We ran PET-OMat-S (machine-learned potential) on cubic Pd1 Si1 (space group Pm-3m) and found that its average volume per atom is 14.3 Å³/atom. In the lab, Pd1 Si1 (Pnma) shows a volume of 14.65 Å³/atom (diffraction).
When trigonal Al3 B1 Ga2 N6 (space group P3m1) is calculated with PBE, the hole effective mass (harmonic mean over directions) is 0.783 m₀.
When orthorhombic Al1 B5 P6 (space group Amm2) is calculated with PBE+D3(BJ), the unit-cell parameter a is 6.831 Å, the lattice constant b is 3.280 Å, the lattice constant c is 17.50 Å, the density ρ is 2.261 g/cc, the average nearest-neighbor distance ⟨dNN⟩ is 1.883 Å and the shortest B–neighbor distance in the first coordination shell is 1.787 Å.
When monoclinic N6 Ti5 Zr1 (space group C2/m) (+1.5% uniaxial strain along [100], other dimensions held) is calculated with LDA, the density of states N(E) averaged over approximately EF ± 0.4 eV is 0.418 states/eV per atom.
We ran LDA on Ge2SSe (space group Pmn21) (remark: doubtful: it relaxed to a cell whose proportions differ from the given one's by over 8%) and found that its average volume per atom is 20.9 Å³/atom.
When trigonal Al1 Ba1 H1 Si1 (space group P3m1) (-1% biaxial strain in the (0001) plane) is calculated with PBE (remark: without LO-TO splitting), the ω_max(Γ) is 1241 cm^-1.
When paraelectric LiNbO3 (space group R-3c) (-4.5% biaxial strain in the (0001) plane, other dimensions held) is calculated with PBEsol, the average nearest-neighbor distance ⟨dNN⟩ is 1.837 Å, the shortest Li–neighbor distance in the first coordination shell is 1.810 Å and the longest Li–neighbour distance in the first coordination sphere is 1.810 Å.
When B4AsN3 (space group P-43m) is calculated with PBEsol, the hole effective mass (harmonic mean over directions) is 0.378 m₀.
We ran PBE+D3(BJ) on trigonal Nb3 Re1 S4 Se4 (space group P3m1) (at 4 GPa) and found that its net magnetization is 0.02 μB/atom.
We ran PBEsol on rhombohedral Co3 Ta1 (space group R-3m) (+4.5% uniaxial strain along [0001], other dimensions held) and found that its density of states N(E) averaged over approximately EF ± 0.4 eV is 1.237 states/eV per atom, its elastic strain energy is 35.62 meV atom⁻¹ and its σ_uniaxial (tensile > 0) is 21.00 GPa.
When an atomically thin sheet of Mo2 S1 Se3 is calculated with GFN1-xTB (tight binding), the hole effective mass (harmonic mean over directions) is 1.966 m₀.
We ran SevenNet-0 (machine-learned potential) on rhombohedral Mg1 Se4 Zn3 (space group R3m) and found that its average volume per atom is 24.4 Å³/atom.
We ran PBE on hexagonal Al1 Ti1 (space group P-6m2) and found that its density of states N(E) averaged over approximately EF ± 0.2 eV is 1.241 states/eV per atom, its mean Fermi velocity ⟨vF⟩ is 2.954 10⁵ m/s and its maximum spin magnetic moment on a single atom is 0.064 Bohr magnetons.
When PbGe2SnTe5 (space group P3m1) (P3m1 order with 40% unlike pairs) is calculated with PET-MAD-S 1.6 (machine-learned potential) (remark: doubtful: it includes the strain energy of another functional's geometry), the configurational energy relative to the ordered P3m1 structure containing 20% unlike pairs is 9.767 meV atom⁻¹.
When cubic perovskite PbSnO3 (space group Pm-3m) (-1% uniaxial strain along [001]) is calculated with PBEsol, the average volume per atom is 13.5 Å³/atom. As measured, unstrained PbSnO3 (Fd-3m) has a volume of 15.39 Å³/atom (diffraction).
We ran r²SCAN on orthorhombic Be2 Cl6 Zn1 (space group C222) (remark: doubtful) and found that its hole effective mass (harmonic mean over directions) is 2.551 m₀.
We ran Stillinger-Weber (force field) on tetragonal Hg2 S1 Se1 (space group P-4m2) and found that its arithmetic mean of the Voigt and Reuss shear moduli is 21.27 GPa, its Young's modulus E in the Hill approximation is 56.99 GPa, its single-crystal elastic constant C11 is 90.50 GPa, its single-crystal elastic constant C12 is 38.99 GPa, its single-crystal elastic constant C13 is 48.67 GPa and its single-crystal elastic constant C33 is 80.33 GPa.
When orthorhombic B10 Gd2 Ni1 (space group Pbam) is calculated with PBE+U, the average volume per atom is 9.9 Å³/atom.
When tetragonal F4 K2 Ni1 (space group I4/mmm) (-1.2% biaxial strain in the (001) plane) is calculated with PBEsol+U, the maximum spin magnetic moment on a single atom is 1.847 Bohr magnetons. Experimentally, unstrained F4 K2 Ni1 (F4 K2 Ni1 type, I4/mmm) has an ordered moment of 2 μB (for Ni).
When PbCaO2 (space group P-6m2) is calculated with PBE, the hole effective mass (harmonic mean over directions) is 0.757 m₀, the arithmetic mean of the Voigt and Reuss shear moduli is 30.12 GPa, the Young's modulus E in the Hill approximation is 81.21 GPa, the single-crystal elastic constant C11 is 122.2 GPa and the single-crystal elastic constant C12 is 82.20 GPa.
We ran optB88-vdW on rhombohedral Bi1 Ge2 Sb1 Te5 (space group R3m) and found that its formation energy is -0.16 eV/atom.
When tetragonal Hf1 Si3 V4 (space group I4/mcm) is calculated with PET-OMAD-S (machine-learned potential) (remark: without LO-TO splitting), the ω_max(Γ) is 485 cm^-1.
We ran EAM (force field) on TaW (space group Cmme) (+0.5% biaxial strain in the (100) plane) and found that its elastic strain energy is 0.956 meV atom⁻¹ and its direction-averaged in-plane stress σip (positive for tension) is 1.823 GPa.
When La2RuAlO6 (space group P4/mmm) is calculated with r²SCAN+rVV10 (remark: doubtful), the net magnetization is 0.10 μB/atom.
We ran PBE on GaAlN2 (space group Cm) and found that its hole effective mass (harmonic mean over directions) is 0.564 m₀.
We ran PET-OMat-S (machine-learned potential) on Cd3Mg4O7 (space group Imm2) (-1% uniaxial strain along [010]) and found that its average volume per atom is 14.1 Å³/atom.
We ran r²SCAN on MnTi2SnO6 (space group R3) and found that its net magnetization is 0.50 μB/atom.
We ran PBE on tetragonal Hf1 Nb3 S8 (space group I-42m) (remark: doubtful) and found that its density of states N(E) averaged over approximately EF ± 0.4 eV is 0.749 states/eV per atom.
When ZB GaAs (+2% biaxial strain in the (110) plane) is calculated with PBE (remark: doubtful: the gap is so narrow that the bands may be crossed or inverted), the computed Eg^dir is 0.123 eV. Measurements on unstrained GaAs (zincblende, F-43m) find a band gap of 1.42 eV (298 K).
When tetragonal Mg2 O2 P1 Sc1 (space group I4/mmm) is calculated with PBEsol, the formation energy is -2.22 eV/atom.
When orthorhombic C1 Ge1 Pb1 Sn1 (space group Pmm2) is calculated with PBE, the lowest optical-branch frequency at the BZ center (negative for an imaginary mode) is 56.16 cm^-1.
We ran r²SCAN on fluorite-type PtSn2 (space group Fm-3m) and found that its average volume per atom is 22.6 Å³/atom. In experiments on it, the volume is 22.19 Å³/atom (diffraction).